Simulation summary

Calculations on the (11-20) surface of wurtzite CdO (P63mc) (7.2 Å film) with HSEsol yield a valence band maximum below the vacuum level of 6.9 eV.

With r2SCAN, we obtain for hexagonal nickel(II) telluride an atomic volume of 18 Å3/atom. As measured, it has a volume of 18.15 Å³/atom (diffraction).

With r2SCAN, we obtain for Br substituting for B in AlB2-type MgB2 (P6/mmm) (1 in 48) a DOS within ~0.4 eV of EF of 0.188 states/eV per atom.

With PET-OMat-S+D3(BJ) (machine-learned potential), we obtain for the (010) surface of MgZnO2 (Pmc21) (11.2 Å film) a γ_surf of 1.5 J/m^2.

Calculations on Sb substituting for In (site 1 of 2) in In3Ga2Te5 (C2/m) (11.1% Sb) with r2SCAN+SOC yield a DOS within ~0.4 eV of EF of 0.398 states/eV per atom.

Calculations on the (100) ordered SnAs₀.₈P₀.₂ surface (I4/mmm) (8.0 Å thin film) with LDA (remark: doubtful: it includes the strain energy of another functional's geometry) yield a γ_surf of 0.7 J/m^2.

With GAM, we obtain for Os_Fe (site 2 of 2) in orthorhombic iron disilicide (sublattice concentration 1/8) a calculated largest energy gap near the Fermi level of 0.461 eV and a calculated E_LUMO − E_HOMO of 0.461 eV. Measurements on undoped FeSi2 (orthorhombic β, Cmce) find a band gap of 0.85 eV (298 K, direct).

Calculations on In_Zn in Ti-Pd-Zn compound Ti₂PdZn (F-43m) (sublattice concentration 1/8) with SOGGA (remark: doubtful: it includes the strain energy of another functional's geometry) yield a substitution energy of 0.0 eV.

With HSE06, we obtain for the (001) surface plane of Sc₂InN (scandium indium nitride) (Cmcm) (6.7 Å thin film) a DOS within ~0.2 eV of EF of 0.384 states/eV per atom.

With r2SCAN, we obtain for Pt_Ni (q = 0) in Co-Pt-Ni-Al compound CoPtNi₂Al₄ (I4/mmm) (32-atom supercell, elemental reference states) a defect formation enthalpy ΔHf of -0.7 eV.

With r2SCAN, we obtain for P_As (9-fold site) in HfCo₆As₄ (hafnium cobalt arsenide) (P-6m2) (sublattice concentration 1/12) a DOS within ~0.4 eV of EF of 0.720 states/eV per atom.

Calculations on La₃Pt₂Pd₂Ge₄ (lanthanum platinum palladium germanide) (Immm) with rMS-RPBEl yield a DOS within ~0.4 eV of EF of 0.652 states/eV per atom.

With r2SCAN, we obtain for CaVCrB₆ (calcium vanadium chromium boride) (Imm2) a crystal density of 4.086 g/cm³, an average nearest-neighbor distance of 1.959 Å, a lattice parameter a of 3.053 Å, a b of 6.686 Å, a lattice parameter c of 8.277 Å and a Cr–neighbour distance averaged over the 10 closest atoms of 2.181 Å.

Calculations on Ag_Pd (q = 0) (site 5 of 5) in Pd-Ag-Cu compound Pd₁₂Ag₃Cu (P4/mmm) (periodic cell with 32 atoms) with PBEsol yield a DOS within ~0.4 eV of EF of 0.929 states/eV per atom.

Calculations on a neutral O vacancy (site 3 of 6) in RbAuI4O12 (P1) (36-atom cell, from the pure elements) with PBEsol (remark: doubtful: it relaxed to a cell whose proportions differ from the given one's by over 8%) yield a defect formation enthalpy ΔHf of 1.6 eV.

Calculations on a neutral F interstitial in Cd3HgZn4S8 (Pm) (32-atom cell, from the pure elements) with SevenNet-l3i5+D3(BJ) (machine-learned potential) yield a defect formation enthalpy ΔHf of -2.0 eV.

With PBEsol, we obtain for Ti_In (site 1 of 2) in super-Cmcm indium antimonide (sublattice concentration 1/12) a substitution energy of 0.2 eV.

With r2SCAN, we obtain for V_Cu (q = 0) in CaLaCuSSe₂ (Cmcm) (36-atom supercell, elemental reference states) a defect formation enthalpy ΔHf of 1.0 eV.

With r2SCAN+D3(BJ), we obtain for a sheet of PoSbBr (P3m1) (1 monolayer) a calculated Eg^dir of 1.821 eV.

Calculations on Au3TaS4 (P-43m) with WC (remark: doubtful: it includes the strain energy of another functional's geometry) yield an enthalpy of formation of -0.3 eV per atom.

With PBEsol, we obtain for the (100) Ca₂CuFeO₃S surface (P4/nmm) (3.7 Å thin film) a DOS within ~0.2 eV of EF of 0.270 states/eV per atom, a spin polarisation near the Fermi level of -81.19 % and a highest spin moment of any atom of 3.489 μ_B.

Calculations on Zn_Ga in ordered LaIn₀.₅Ga₀.₅ (P4/mmm) (sublattice concentration 1/8) with optPBE-vdW yield a substitution energy of 0.4 eV.

Calculations on Ta_Mo in Rb₃NaMo₂O₈ (rubidium sodium molybdenum oxide) (P-3m1) (sublattice concentration 1/6) with WC (remark: doubtful: it includes the strain energy of another functional's geometry) yield a substitution energy of 0.5 eV.

Calculations on the (010) surface plane of Hf₂NiGe₂ (hafnium nickel germanide) (C2/m) (7.8 Å thin film) with HSE06 yield an E_vac − EF of 4.3 eV.